Computed values

monoclinic Na2HgTe2 (No. 11) by DFT (r2SCAN) -> energy of formation -0.58 eV per atom
WFe2ScN (P4/mmm) by PET-OMat-S (machine-learned potential) -> energy of formation -0.13 eV per atom
orthorhombic BeHgS2 (No. 31) by DFT-PBEsol -> energy of formation -0.59 eV per atom
tetragonal Ta2NbIr (No. 131) by hybrid DFT (HSE06) (remark: doubtful: it includes the strain energy of another functional's geometry) -> energy of formation -0.59 eV per atom
orthorhombic ScAlTa2O8 (No. 65) by DFT (r2SCAN) -> energy of formation -3.29 eV per atom
gamma-TiAl (P4/mmm) by PET-OMAD-S (machine-learned potential) -> energy of formation -0.41 eV per atom [measured: formation enthalpy = -72.7 kJ/mol]
trigonal Y2Zn6Ga (No. 164) by BEEF-vdW (remark: doubtful: it includes the strain energy of another functional's geometry) -> energy of formation -0.31 eV per atom
K2TaBiO6 (Fm-3m) by DFT (LDA) -> energy of formation -2.22 eV per atom
monoclinic ordered Ni5Sn0.5Si0.5 (No. 12) by AM05 (remark: doubtful: it includes the strain energy of another functional's geometry) -> energy of formation -0.22 eV per atom
K2HfTeO6 (Fm-3m) by DFT-PBEsol -> energy of formation -2.14 eV per atom
tetragonal BaMg4Ga2Sn (No. 123) by DFT (r2SCAN) -> energy of formation -0.35 eV per atom
rhombohedral BeMg3S2Te2 (No. 160) by SCAN (remark: doubtful: it includes the strain energy of another functional's geometry) -> energy of formation -1.14 eV per atom
rhombohedral germanium diiodide (GeI2) (No. 166) by rev-vdW-DF2 -> energy of formation -0.65 eV per atom [measured: GeI2 (P-3m1): formation enthalpy = -88.002 kJ/mol (298 K)]
monoclinic BaSrGeSe4 (No. 6) by DFT (LDA) (remark: doubtful: it includes the strain energy of another functional's geometry) -> energy of formation -1.31 eV per atom
triclinic CuHg2GaSe2S2 (No. 1) by vdW-DF-cx -> energy of formation -0.43 eV per atom
Ta2ZrN3 (P63/mmc) by DFT (r2SCAN) -> energy of formation -1.18 eV per atom
rhombohedral Co3PdGeSi3 (No. 146) by r²SCAN+rVV10 -> energy of formation -0.30 eV per atom
Ca4Pd (Pm-3m) by DFT (LDA) -> energy of formation -0.29 eV per atom
TiMo2Al9 (Fmmm) by hybrid DFT (HSE06) -> energy of formation -0.39 eV per atom
Ta2W3Ti2 (R-3m) by BEEF-vdW -> energy of formation 0.01 eV per atom
tetragonal strontium indium sulfide (SrIn2S4) (No. 97) by DFT (r2SCAN) -> energy of formation -1.25 eV per atom
tetragonal TaVNi2Al2 (No. 115) by DFT (LDA) -> energy of formation -0.28 eV per atom
tetragonal NbVMo2 (No. 123) by hybrid DFT (HSE06) -> energy of formation -0.09 eV per atom
monoclinic Hf2H4SeS3 (No. 8) by r²SCAN+D3(BJ)-ATM -> energy of formation -1.06 eV per atom
orthorhombic PdSnBi2 (No. 65) by optB88-vdW -> energy of formation -0.05 eV per atom
tetragonal CaZn4Se5 (No. 119) by PET-MAD-S 1.6 (machine-learned potential) -> energy of formation -1.06 eV per atom
tetragonal Sc6ZnGeN8 (No. 111) by vdW-DF-C09 (remark: doubtful: it includes the strain energy of another functional's geometry) -> energy of formation -1.57 eV per atom
monoclinic Ag3SbS2Te2 (No. 5) by DFT (r2SCAN) -> energy of formation -0.11 eV per atom
orthorhombic ordered BaSe0.25Te0.75 (No. 65) by DFT (r2SCAN) -> energy of formation -2.17 eV per atom
hexagonal AgIn5 (No. 189) by BEEF-vdW -> energy of formation 0.04 eV per atom
hexagonal ZrNi2Zn3 (No. 191) by PET-OMat-S (machine-learned potential) -> energy of formation -0.34 eV per atom
tetragonal TiTa2W3 (No. 123) by PET-OMAD-S (machine-learned potential) -> energy of formation -0.02 eV per atom